{"formula": "In₂CdCl₄", "sg": "I4/mmm, No. 139", "xc": "r2SCAN+rVV10", "theoretical density [g/cm³]": 3.92, "E_compound − E_competing phases [meV per atom]": 70, "cohesive energy per atom [eV atom⁻¹]": 2.82}
{"formula": "VFeO₄", "sg": "Cmmm, No. 65", "xc": "r2SCAN+U", "E(lowest non-FM order) − E(FM) [meV per magnetic atom]": -202}
{"formula": "CuLu₂PS₂", "sg": "C2, No. 5", "xc": "r2SCAN meta-GGA", "incompressibility [GPa]": 76}
{"formula": "AlIrHf", "sg": "Pnma, No. 62", "xc": "PBEsol, quasi-harmonic to first order", "PBEsol coefficient of linear thermal expansion (CLTE) at 300 K, averaged over the three axes [×10⁻⁶ K⁻¹]": 6.6, "PBEsol mean coefficient of linear thermal expansion (CLTE) between 300 and 1000 K [×10⁻⁶ K⁻¹]": 7.1, "PBEsol Grüneisen parameter γ at 300 K": 1.49}
{"formula": "CeLi₂N₂", "sg": "P-3m1, No. 164", "xc": "r2SCAN meta-GGA", "net magnetic moment μ [μB/atom]": 0.00}
{"formula": "La₃B₁₂O₂", "sg": "I4/mmm, No. 139", "xc": "GGA-PBE", "G [GPa]": 76, "modulus of elasticity in tension [GPa]": 184}
{"formula": "Tl2HgBr4", "sg": "Fd-3m", "xc": "HSE06 hybrid DFT", "computed bandgap [eV]": 1.82}
{"formula": "Li2Mn3Te4", "sg": "I-42m", "xc": "HSE06 hybrid DFT", "atomic volume [A^3/atom]": 30.0}
{"formula": "EuGe", "sg": "Cmcm", "xc": "GGA-PBE", "net magnetic moment μ [μB/atom]": 3.56}
{"formula": "CsAlTeSe", "sg": "Immm", "xc": "r2SCAN meta-GGA", "net magnetic moment μ [μB/atom]": 0.00}
{"formula": "SnPbO₃", "sg": "R-3, No. 148", "xc": "r2SCAN meta-GGA", "atomic volume [A^3/atom]": 17.4, "experiment": "SnPbO3 (Fd-3m): volume = 15.39 Å³/atom (diffraction)"}
{"formula": "BiInCs₂", "sg": "Ibca, No. 73", "xc": "r2SCAN meta-GGA", "atomic volume [A^3/atom]": 48.8}
{"formula": "LaCo5P3", "sg": "Cmcm", "xc": "r2SCAN meta-GGA", "net magnetic moment μ [μB/atom]": 0.36}
{"formula": "AgCoSeCl", "sg": "I212121", "xc": "r2SCANh", "net magnetic moment μ [μB/atom]": 0.00}
{"formula": "NiTiSb", "sg": "F-43m, No. 216", "xc": "r2SCAN+rVV10", "net magnetic moment μ [μB/atom]": 0.00}
{"formula": "PdMnAs", "sg": "F-43m, No. 216", "xc": "r2SCAN meta-GGA", "net magnetic moment μ [μB/atom]": 1.39}